Calculated properties

formula; space group; case; method; result; measured
cubic MgHfRuRh; F-43m; -; r²SCAN; volume 15.8 Å³/atom; -
h-boron nitride; -; uniaxial strain ε = +2.4% along [1-100]; evGW0@r²SCAN; calculated Eg^dir 6.490 eV; BN (hexagonal layered, P63/mmc): smallest direct gap = 6.36 eV (film, 300 K, photocurrent excitation spectroscopy)